Computed values

## Cu3AuZn2 (C2/m)
r2SCAN results
net moment: 0.0 μB/atom

## HfGeTe4 (Cmc21)
r²SCAN+rVV10 results
net moment: 0.0 μB/atom

## CsAc3Sb2S2 (R-3m)
r²SCAN+rVV10 results
net moment: 0.0 μB/atom

## Ag23S8Br8Cl (Pm)
r²SCANh results
net moment: 0.0 μB/atom

## Ni18SiSb17 (Cm)
r2SCAN results
net moment: 0.0 μB/atom

## CdSb2O4 (P4_2/mbc)
HSE06 results
net moment: 0.0 μB/atom

## Y2Th2UO10 (R-3m)
r2SCAN results
net moment: 0.0 μB/atom

## Zr8Pb5C6 (P2/m)
r2SCAN results
net moment: 0.0 μB/atom

## Ti5ReO12 (P-1)
r²SCAN+U results
net moment: 0.0 μB/atom

## Zn6Hf7N14 (P3)
r2SCAN results
net moment: 0.0 μB/atom

## NaSb2Te4 (R-3m)
r²SCAN+rVV10 results
net moment: 0.0 μB/atom

## Hf5Ta2TlPbB10 (P3m1)
r2SCAN results
net moment: 0.0 μB/atom

## Rh3Bi14 (Fddd)
r²SCAN+rVV10 results
net moment: 0.0 μB/atom

## FeB-type lanthanum monosilicide (Pnma)
r²SCAN+rVV10 results
net moment: 0.0 μB/atom

## Ge2Sb2Te3 (R-3m)
r²SCAN+rVV10 results
net moment: 0.0 μB/atom

## Cu2MgSnTe4 (I-42m)
r²SCAN+rVV10 results
net moment: 0.0 μB/atom

## HfMnP (P-62m)
r2SCAN results
remark: the magnetic order is undecided
net moment: 0.0 μB/atom
measured: HfMnP (orthorhombic TiNiSi-type, Pnma): saturation moment per atom = 0.6667 μB (2 K, magnetometry)

## CrOCl (chromium(III) oxychloride) (Pmmn)
r2SCAN results
remark: the magnetic order is undecided
net moment: 1.0 μB/atom

## La3Mg2Be4P3N12 (C2)
HSE06 results
net moment: 0.0 μB/atom

## Na2Sc2Hf5N8 (P-3m1)
r2SCAN results
net moment: 0.0 μB/atom

## Mo3N5 (Cmcm)
r²SCAN+rVV10 results
net moment: 0.0 μB/atom

## ZrZnGe (Pnma)
r2SCAN results
net moment: 0.0 μB/atom

## K5Bi5Te4S6 (P-1)
r²SCAN+rVV10 results
net moment: 0.0 μB/atom

## Ti3W2SbAs9 (C2/m)
r2SCAN results
net moment: 0.0 μB/atom

## Mg3Ru2 (P4/mbm)
r2SCAN results
net moment: 0.3 μB/atom

## CaHf2N3 (P-3m1)
r²SCAN+rVV10 results
net moment: 0.0 μB/atom

## YScZrPbB3N (P-6m2)
r2SCAN results
net moment: 0.0 μB/atom

## Ba4Fe3Cr(SO4)8 (P1)
r²SCAN+U results
remark: the magnetic order is undecided
net moment: 0.2 μB/atom

## Ca3SnTe4 (Pm-3m)
r2SCAN results
net moment: 0.0 μB/atom

## double perovskite Ca2FeTaO6
r²SCAN+U results
net moment: 0.0 μB/atom

## ScZr3O3 (Pm-3m)
r2SCAN results
net moment: 0.0 μB/atom

## Sr2CaZnGaAsO4 (P4/nmm)
r2SCAN results
net moment: 0.0 μB/atom